Calculated properties

Cd4IrSr in Pmma, biaxially strained by +3% in the (001) plane | PBEsol | computed band-gap energy: 0.00 eV
FeMnPt2 in Pmmm, uniaxial [010] strain of -1.6% | PBE | volume: 14.2 Å³/atom
CrFePdPt in Pmm2 | r2SCAN | magnetization M: 0.00 μ_B/atom
rutile O2Ti, uniaxial ε_[100] = +2%, ε⊥ = 0 | GW (G0W0 from PBE) | computed band-gap energy: 3.14 eV [measured: unstrained O2Ti (rutile, P42/mnm): band gap = 3.0 eV]
B4EuO7 in Pmn21 | PBE+U | a: 10.85 angstrom | lattice constant b: 4.476 angstrom | lattice parameter c: 4.284 angstrom [measured: a = 10.731, b = 4.435, c = 4.24 Å (diffraction, on the paper's own axes)]
B2 IrZr | BLYP (remark: doubtful) | density of states within about 0.2 eV of the Fermi energy: 1.062 states/eV per atom | mean Fermi velocity ⟨vF⟩: 4.884 10⁵ m/s
Co2PtNi in Pmmm | PBEsol | volume: 11.8 Å³/atom
AlCu2GaO4 in P-3m1, uniaxial [0001] strain of +2% | PBEsol | electron band mass: 0.51 m_0
Al4As3P in P-43m | PBEsol (remark: without LO-TO splitting) | highest phonon wavenumber at q = 0 (without LO–TO splitting): 395 1/cm
NiSi2Ti in P4/mmm, biaxially strained by -1.5% in the (001) plane | LDA | volume: 11.9 Å³/atom
AgCl2K in P-3m1, in the RbAgCl2 lattice | PW91 | hole eff. mass (directional harmonic avg.): 1.711 m_0
CdO2Sn in P4mm | LDA | lowest q = 0 optical phonon frequency ν_opt (minus sign if imaginary): 115.1 1/cm
Bi2Te3 in R-3m, biaxially strained by +2% in the (0001) plane | HSE06@PBE | computed Eg (direct): 0.421 eV [measured: unstrained Bi2Te3 (R-3m): smallest direct gap = 0.18 eV]
Nb2O10SbTa in P4mm | MACE-MPA-0 (machine-learned potential) | volume: 19.2 Å³/atom
WNb2SnS8 in C2/m | TPSS | computed band-gap energy: 0.00 eV
Rb4ZrSe4 in P-43m, +2% biaxial strain in the (110) plane, other dimensions held | HSE06@PBE | computed band-gap energy: 3.45 eV
GeSe, 2D form | LDA | computed Eg (direct): 0.826 eV
GeO4Si in C2, P = 4 GPa | PBEsol | volume: 13.6 Å³/atom
In2MnSnTe4 in I-42m, biaxially strained by +1.6% in the (001) plane | HSE06 | largest local spin magnetic moment μ_spin: 4.399 μB
antifluorite Mg2Pb, P = 4 GPa | HSE06 | computed band-gap energy: 0.28 eV
GaTaCGe in P3m1, at 1.5 GPa | r2SCAN | density of states within about 0.2 eV of the Fermi energy: 0.344 states/eV per atom
AuLi2Sn in F-43m | r2SCAN | volume: 17.1 Å³/atom [measured: volume = 16.68 Å³/atom (diffraction)]
InO6Sr2Ta in I4/m | PBEsol | volume: 13.4 Å³/atom [measured: volume = 13.68 Å³/atom (diffraction)]
La2Co2Al in P4/mbm | PBE | volume: 20.9 Å³/atom